DFT results

La2SiBr2 (space group R-3m) was studied in HSE06+D3, where its volume equals 33.8 Å³/atom.

Within DFT (PBEsol), Hg2ZnTe3 (mercury zinc telluride) (space group P-3m1) is found to have a volume of 25.6 Å³/atom.

Within DFT (PBEsol), Sc2MnAg intermetallic (space group P4/mmm) is found to have a volume of 17.3 Å³/atom.

NbPtSSe3 (space group P3m1) was studied in r²SCAN+D3(BJ), where its volume equals 21.5 Å³/atom.

Nb2Sn3Te10 (niobium tin telluride) (space group C2/m) was studied in r²SCAN+D3(BJ), where its volume equals 30.6 Å³/atom.

Within r²SCAN+rVV10, C4H8N2O2Se (space group P-1) (+3% [010] uniaxial strain) is found to have a volume of 9.6 Å³/atom.

Li2BaGeO4 (space group I-42m) was studied in PBEsol+D3(BJ), where its volume equals 12.6 Å³/atom.

zinc-blende CaAs was studied in DFT (PBEsol), where its volume equals 36.6 Å³/atom. Experimentally, CaAs (P-62m) has a volume of 26.39 Å³/atom (diffraction).

Within DFT (PBEsol), In2Cu3SnSb3 (indium copper tin antimonide) (space group Cm) (+1.5% [010] uniaxial strain) is found to have a volume of 21.8 Å³/atom.

Within MACE-MPA-0 (machine-learned potential), Ca2PdAu3In2 intermetallic (space group P3m1) is found to have a volume of 22.5 Å³/atom.

KLiMnO2 (space group C2/m) (spins ferromagnetic) was studied in DFT (PBEsol), where its volume equals 13.3 Å³/atom.

Within HSE06 hybrid DFT, La4N2O3 (space group C2/m) (+0.8% biaxial strain in the (001) plane) is found to have a volume of 19.4 Å³/atom.